Calculated properties

Calculations on Sr2ZrNbO6 (space group P4/mmm) (started as P4/mmm) with MACE-MPA-0 (machine-learned potential) yield a cell volume per atom of 14.2 Å^3/atom.

Calculations on trigonal InGaN2 (space group P3m1) (at p = 3 GPa) with PBE0@PBE yield a calculated E_gap of 2.08 eV. In experiments on In0.5Ga0.5N (alloy, wurtzite, P63mc), the band gap is 1.75 eV (film, 295 K, optical absorption).

With PET-OMat-S (machine-learned potential), we obtain for stishovite (silicon(IV) oxide) (uniaxial strain ε = +1.5% along [100]) a cell volume per atom of 8.1 Å^3/atom. Experimentally, unstrained SiO2 (P42/mnm) has a volume of 7.77 Å³/atom (diffraction).

Calculations on NaIn (space group Fd-3m) with GGA-PBEsol yield a ΔEf of -0.16 eV per atom.